Simulation summary

We ran hybrid DFT (HSE06) on monoclinic BaO<sub>3</sub>V (P2<sub>1</sub>/m) (keeping the SrVO<sub>3</sub> lattice) and found that its maximum local spin moment is 0.980 μB.
We ran PET-MAD-S 1.6 (machine-learned potential) on rock salt yttrium mononitride (Fm-3m) and found that its volume is 14.8 Å^3/atom. In experiments on YN (Fm-3m), the volume is 14.50 Å³/atom (diffraction).
We ran evGW@r²SCAN on monoclinic KOTl (C2/m) (uniaxial strain ∥ [010]: -1.2%) and found that its computed VBM–CBM gap is 2.43 eV.
We ran DFT (LDA) on rhombohedral As<sub>3</sub>Ge<sub>4</sub>In<sub>4</sub>S<sub>4</sub>Sb (R3m) (keeping the In<sub>4</sub>SbAs<sub>3</sub>Sn<sub>4</sub>S<sub>4</sub> lattice) and found that its electronic DOS in a window of about ±0.4 eV centered on the Fermi energy is 0.109 states/eV per atom.
We ran DFT (r2SCAN) on tetragonal CuTa<sub>4</sub>W<sub>5</sub> (P4/mmm) and found that its density ρ is 17.43 g/cm³, its mean distance to the closest neighbouring atom is 2.751 Å, its a-axis length is 3.239 Å, its lattice parameter c is 15.49 Å and its average Cu-site bond length (8 nearest neighbors) is 2.655 Å.
We ran HSEsol on tetragonal Pt<sub>3</sub>Ta (I4/mmm) and found that its computed VBM–CBM gap is 0.00 eV.
When GaBN2 (P-6m2) (at 3 GPa) is calculated with GW (G0W0 from r²SCAN), the computed minimum direct band gap is 3.174 eV.
When monoclinic AlGaN<sub>4</sub>Y<sub>2</sub> (C2/m) (keeping the Y<sub>2</sub>ScAlN<sub>4</sub> lattice) is calculated with mTASK, the computed minimum direct band gap is 2.779 eV.
When tetragonal Cs<sub>2</sub>F<sub>4</sub>O<sub>2</sub>Te (I4/mmm) is calculated with SevenNet-l3i5 (machine-learned potential) (remark: doubtful: the cell's symmetry or starting geometry may have kept it from a lower structure), the K<sub>0</sub> is 14 GPa.
We ran PBEsol+U on rhombohedral Cr<sub>2</sub>NiO<sub>6</sub>Ti (R3) and found that its maximum local spin moment is 2.928 μB.
We ran DFT (r2SCAN) on tetragonal BrCl<sub>5</sub>Cs<sub>2</sub>Ru (I4mm) (uniaxial strain ∥ [100]: -1.5%) and found that its net magnetic moment μ is 0.22 Bohr magnetons per atom.
When rhombohedral Ag<sub>2</sub>MnO<sub>6</sub>Se (R3) (all spins aligned parallel) is calculated with DFT (r2SCAN), the net magnetic moment μ is 0.30 Bohr magnetons per atom.
We ran DFT (r2SCAN) on Mn2C (Pnnm) (remark: doubtful) and found that its volume is 10.6 Å^3/atom.
We ran BEEF-vdW on rhombohedral BiCl<sub>6</sub>In (R-3) (remark: without LO-TO splitting) and found that its highest-frequency Γ mode without LO–TO splitting is 273 1/cm.
When monoclinic Nb<sub>3</sub>W<sub>2</sub> (C2/m) is calculated with optB88-vdW, the electronic DOS in a window of about ±0.2 eV centered on the Fermi energy is 0.737 states/eV per atom.
We ran WC on gamma-MnS (P63mc) (at 6 GPa) (remark: not the ground state) and found that its net magnetic moment μ is 0.00 Bohr magnetons per atom.
When Rb2Cu2STe (Amm2) (+3% uniaxial strain along [010]) is calculated with hybrid DFT (HSE06), the computed minimum direct band gap is 2.561 eV.
When triclinic F<sub>5</sub>SbSn (P1) (keeping the GeSbF<sub>5</sub> lattice) is calculated with rev-vdW-DF2, the mean distance to the closest neighbouring atom is 2.107 Å and the average Sn-site bond length (3 nearest neighbors) is 2.232 Å.
When cubic Cl<sub>2</sub>Po (Fm-3m) is calculated with RPA@r²SCAN, the total-energy difference E − E_P4/mmm is 174.4 meV atom⁻¹.
When ScPb2TaO6 (P4/mmm) (at 4 GPa) is calculated with vdW-DF-cx, the computed VBM–CBM gap is 1.96 eV.
We ran DFT (r2SCAN) on AgSbS2 (Pnma) (at 3 GPa) and found that its strong-absorption onset (α = 10 μm⁻¹) is 2.005 eV, its reflectance at 589 nm is 39.99 %, its refractive index at 589 nm is 4.330, its extinction coefficient k at 589 nm is 0.675, its refractive index at 193 nm is 1.781 and its extinction coefficient k at 193 nm is 1.851.
We ran HSE06+D3 on rhombohedral tin(IV) selenide (R-3m) (+3% axial strain along [11-20] at fixed cross-section) and found that its mean distance to the closest neighbouring atom is 2.687 Å, its minimum first-shell distance around Se is 2.687 Å and its d<sub>max</sub> from Se to its first coordination shell is 2.728 Å.
We ran r²SCAN+rVV10 on monoclinic Mn<sub>4</sub>P<sub>3</sub> (C2/m) (at a pressure of 12 GPa) and found that its electronic DOS in a window of about ±0.4 eV centered on the Fermi energy is 0.460 states/eV per atom, its DOS spin polarization near E<sub>F</sub> is -20.24 % and its maximum local spin moment is 2.786 μB.
We ran DFT (LDA) on cubic AlNbRh<sub>4</sub> (F-43m) and found that its volume is 14.7 Å^3/atom.